DFT (PBEsol) predicts that InBNAs [No. 160] (remark: doubtful) has a density of states within about 0.2 eV of the Fermi level of 0.187 states/eV per atom.
DFT (r2SCAN) predicts that alpha-Sc (-4.5% uniaxial strain along [0001]) has a resistivity times mean free path, ρλ (in the basal plane) of 14.12 10⁻¹⁶ Ω m², a resistivity times mean free path, ρλ (along c) of 5.146 10⁻¹⁶ Ω m², an energy relative to the unstrained cell of 14.82 meV/atom and a uniaxial stress, positive in tension of -4.274 GPa.
GW (G0W0 from PBEsol) gives zinc-blende BP [No. 216] (+2.4% uniaxial strain along [111], other dimensions held) a calculated smallest direct gap of 3.911 eV. Experimentally, BP (F-43m) has a smallest direct gap of 4.25 eV (film, photo- and electroreflectance).
DFT (PBEsol) gives antifluorite Li2Se an elastic constant C44 of 28.35 GPa, a Poisson's ratio (Hill average) of 0.195, a longitudinal speed of sound in a polycrystal of 4.921 km/s, a transverse speed of sound in a polycrystal of 3.029 km/s and an elastic Debye temperature of 383.0 K.
RPBE predicts that hexagonal VB2 has a calculated band gap of 0.00 eV. As measured, VB2 (P6/mmm) has a band gap of 0 eV (a metal, no gap).
DFT (r2SCAN) predicts that hexagonal WC [P-6m2] has a lowest optical phonon at the zone centre (negative if imaginary) of 568.7 cm⁻¹.
rigid-ion Morse (force field) predicts that ZnMgO2 [No. 156] (+0.75% biaxial strain in the (0001) plane) has an energy relative to the unstrained cell of 0.600 meV/atom and a mean in-plane stress, positive in tension of 1.040 GPa.
DFT (PBEsol) gives half-Heusler NiScSb (+1% biaxial strain in the (111) plane, other dimensions held) (remark: doubtful: the gap is so narrow that the bands may be inverted) a hole mass (harmonic mean over directions) of 0.352 m_e.
DFT (PBEsol) predicts that PdLi2Sb [No. 216] has a density of states within about 0.2 eV of the Fermi level of 0.311 states/eV per atom, a mean Fermi velocity of 8.103 10⁵ m/s, a shear modulus (Hill average) of 31.78 GPa, a Young's modulus (Hill average) of 83.72 GPa, an elastic constant C11 of 92.07 GPa and an elastic constant C12 of 68.36 GPa.
DFT (PBEsol) gives Bi2Pt [No. 205] (on the lattice of PtSb2) a mean distance to the nearest neighbour of 2.668 Å and a mean distance from the Bi site to its 4 nearest neighbours of 2.730 Å.
DFT (PBEsol) predicts that HgF2 [No. 225] (remark: doubtful) has a calculated smallest direct gap of 0.945 eV.
GW (G0W0 from PBE) predicts that KTaO3 [Pm-3m] (-4.5% uniaxial strain along [001]) has a calculated smallest direct gap of 3.911 eV. In experiments on unstrained KTaO3 (Pm-3m), the smallest direct gap is 4.15 eV (295 K, spectroscopic ellipsometry).
PBE+D3 predicts that ZnCdTe2 [No. 160] has a hole mass (harmonic mean over directions) of 0.180 m_e.
PET-OMAD-S (machine-learned potential) predicts that HgCd3S4 [No. 215] has a bulk modulus of 60 GPa.
DFT (PBEsol) predicts that LiBePS4 [I-4] (remark: without LO-TO splitting) has a top optical phonon of 575 cm-1.
DFT (PBEsol) predicts that beta′-ZnCu (-1% biaxial strain in the (111) plane) (remark: without LO-TO splitting) has a top optical phonon of 222 cm-1.
hybrid DFT (HSE06) predicts that TiSi2C3 [No. 156] (-0.75% biaxial strain in the (0001) plane) has a calculated band gap of 2.01 eV.
DFT (r2SCAN) predicts that Au (at 4 GPa) has an electron-phonon coupling constant λ of 0.180 and an electrons' mean free path at 300 K of 35.72 nm. Experimentally, Au (Fm-3m) at ambient pressure has an electron–phonon coupling constant of 0.13 (femtosecond pump-probe reflectivity).
DFT (PBE) predicts that rock-salt CsF [No. 225] has a mean electron mass of 0.43 m_e.
LAK predicts that A-La2O3 has a calculated band gap of 4.29 eV. In experiments on La2O3 (P-3m1), the band gap is 5.4 eV.
HSE06@PBE predicts that Au2S [No. 224] (-1% biaxial strain in the (001) plane) has a calculated smallest direct gap of 2.570 eV.
DFT (r2SCAN) predicts that AgCuRu [P3m1] has a volume of 14.1 Å³/atom.
DFT (PBEsol) predicts that Hf2CN [No. 164] has a volume of 11.9 Å³/atom.
DFT (LDA) gives NiRuNbSi2 [No. 119] (on the lattice of ZrRuNiSi2) a density of states within about 0.2 eV of the Fermi level of 0.558 states/eV per atom.
r2SCAN+D3(BJ) predicts that GeSSe [No. 156] (-0.5% uniaxial strain along [0001]) has a volume of 21.1 Å³/atom.
WC gives V3Zr [No. 225] (remark: doubtful: it includes the strain energy of another functional's geometry) an energy of formation of 0.18 eV/atom.
DFT (PBEsol) predicts that TiWC [No. 160] has a lowest optical phonon at the zone centre (negative if imaginary) of 197.3 cm⁻¹.
DFT (PBEsol) predicts that delafossite RhCuO2 (-0.8% biaxial strain in the (0001) plane) has an energy relative to the unstrained cell of 1.214 meV/atom and a mean in-plane stress, positive in tension of -1.639 GPa.
DFT (PBEsol) predicts that MgBe2N2 [P-3m1] (-0.5% uniaxial strain along [0001]) has a lowest optical phonon at the zone centre (negative if imaginary) of 328.0 cm⁻¹, a mean lattice thermal conductivity at 300 K of 42.65 W/(m K), a lattice thermal conductivity across the c axis at 300 K of 48.75 W/(m K), a lattice thermal conductivity along the c axis at 300 K of 30.44 W/(m K) and a mean lattice thermal conductivity at 300 K with a single isotope of each element of 44.77 W/(m K).
DFT (PBEsol) predicts that B2NP [No. 115] has a shear modulus (Hill average) of 214.6 GPa, a Young's modulus (Hill average) of 491.8 GPa, an elastic constant C11 of 515.3 GPa, an elastic constant C12 of 39.94 GPa and an elastic constant C13 of 118.2 GPa.
MACE-MPA-0 (machine-learned potential) gives HfTiN2 [P4/nmm] (2 + 2 superlattice) a shear modulus (Hill average) of 137.2 GPa, a Young's modulus (Hill average) of 350.5 GPa, a Poisson's ratio (Hill average) of 0.278, a longitudinal speed of sound in a polycrystal of 6.747 km/s, a transverse speed of sound in a polycrystal of 3.743 km/s and an elastic Debye temperature of 561.8 K.
DFT (PBE) gives SiC [No. 187] an energy of formation of 1.04 eV/atom. When SiC (cubic, beta, F-43m) is measured, the formation enthalpy is -65.3 kJ/mol (298.15 K).